{"formula": "B20 CoGe", "sg": "P213", "case": "(001) surface, 7.0 Å film", "xc": "optB86b-vdW", "calculated band gap [eV]": 0.00, "experiment": "bulk CoGe (P213): band gap = 0 eV (metallic, no gap)"}